First-principles data

We ran r²SCAN+SOC on LaY2ScIn4 (R-3m, rhombohedral) and found that its density of states N(E) averaged over approximately E_F ± 0.2 eV is 0.587 states/eV per atom.
When Ag substituting for Cu in BaMgCu2 (P63/mmc) (1 in 16) is calculated with N12, the energy of substitution is -0.26 eV.
We ran DFT (r2SCAN) on CaAuBi (F-43m) and found that its calculated electronic band gap is 0.00 eV.
We ran optPBE-vdW on a (010)-oriented surface of Rb2ZrCl4Br2 (C2/m, monoclinic) (10.9 Å film) and found that its EA is 3.82 eV.
We ran r²SCAN+rVV10+SOC on neutral Vac_Ga (site 3 of 4) in Y2AgGa9 (P4/mmm, tetragonal) (24-atom cell) and found that its density of states N(E) averaged over approximately E_F ± 0.4 eV is 0.303 states/eV per atom.
We ran PET-OMAD-S (machine-learned potential) on a (100)-oriented surface of NbRh5 (Cmmm, orthorhombic) (3.8 Å film) and found that its surface energy is 2.56 J/m2.
When Ca substituting for Hg in HgTe (P3221) (1 in 12) is calculated with hybrid DFT (HSE06) (remark: doubtful: it includes the strain energy of another functional's geometry), the energy of substitution is -2.59 eV.
We ran PET-OMat-S (machine-learned potential) on Ir_Co in MoRu10Co (R-3, rhombohedral) (1 in 4) and found that its energy of substitution is -0.52 eV.
When Ga_B in Mo2FeB2 (P4/mbm, tetragonal) (1 in 12) is calculated with DFT (PBEsol), the energy of substitution is 2.71 eV.
When zinc-blende FeN (F-43m, cubic) is calculated with TM, the average volume per atom is 9.3 Å³/atom. Experimentally, FeN (F-43m) has a volume of 9.99 Å³/atom (diffraction).
When a (100)-oriented surface of CaGa4 (I4/mmm, tetragonal) (6.5 Å film) is calculated with DFT (r2SCAN), the density of states N(E) averaged over approximately E_F ± 0.2 eV is 0.479 states/eV per atom.
When the (0001) surface of Ag6Al (R-3) (7.0 Å film) is calculated with DFT (r2SCAN) (remark: doubtful), the density of states N(E) averaged over approximately E_F ± 0.2 eV is 0.332 states/eV per atom.